Computed values

Al2Ni (I4/mmm, #139), neutral carbon interstitial, 27-atom simulation cell; GGA-PBEsol; electronic DOS in a window of about ±0.4 eV centered on the Fermi energy 0.334 states/eV per atom
Nb3B2 (P4/mbm), P substituting for B, 1 in 12; GGA-PBE; electronic DOS in a window of about ±0.4 eV centered on the Fermi energy 0.305 states/eV per atom
moganite (SiO2); GGA-PBEsol; V/N 13 A^3/atom [experimental value: volume = 12.67 Å³/atom (298 K, diffraction)]
ZnSn3Te4 (Pm-3m); LDA (VWN) (remark: doubtful: it includes the strain energy of another functional's geometry); excess enthalpy over a mechanical mixture of Fm-3m SnTe and Fm-3m ZnTe 42.76 meV per atom
Ga3Se2S (Cm), sheet, 1 layer; HSE06@PBE; calculated lowest direct band-gap energy E_dir 3.087 eV
AlLiSe2 (I-42d, #122); GGA-PBEsol; frequency of the highest optical mode at Γ in the computed cell 374.3 cm^-1
FeCl2 (R-3m, #166), freestanding sheet, 2L; rev-vdW-DF2; average nearest-neighbour interatomic distance 2.449 Å; vertical height h between the lowest and highest atoms 8.726 Å; average spacing between adjacent layers 5.901 Å
AlAgCo (P3m1, #156); EAM (force field); V/N 15 A^3/atom
Sb2Se2Te (R-3m, #166); PBE+D3(BJ); cell parameter a 4.102 Å; unit cell dimension c 28.54 Å; ρ 6.337 g/cc; average nearest-neighbour interatomic distance 2.876 Å; average spacing between adjacent layers 9.512 Å [experimental value: a = 4.12, c = 29.5 Å (hexagonal, single crystal, approximate, end of single-phase solid solution range)]
ordered Sr0.5Ca0.5H2 (Pmc2_1, #26), (010) surface plane, 20.8-Å-thick slab; LDA (remark: doubtful: it includes the strain energy of another functional's geometry); surface formation energy 0.8 J/m2
MoGe (P6/mmm), (10-10) surface, 6.2 Å film; revPBE; electronic DOS in a window of about ±0.2 eV centered on the Fermi energy 0.760 states/eV per atom
Hg2Zn3S5 (P1); GGA-PBEsol; cell parameter a 3.907 Å; b 3.907 Å; unit cell dimension c 16.43 Å
Mg5ZnO6 (Amm2), Au substituting for Mg (site 3 of 5), 1 in 20; PBEsol+D3(BJ); total spin moment ms of the cell 1 μ_B; maximum atom-resolved spin moment 0.425 μ_B
ordered In0.125Ga0.875Se0.625S0.375, freestanding sheet; MACE-MPA-0 (machine-learned potential); formation energy -0.6 eV atom⁻¹
Fe3Mn3Sb2P (P-6, #174); LDA (remark: doubtful: it includes the strain energy of another functional's geometry); formation energy 0.1 eV atom⁻¹
Cu2O (Pn-3m, #224), (111) surface plane, 4.9-Å-thick slab; SevenNet-l3i5+D3(BJ) (machine-learned potential); surface formation energy 1.2 J/m2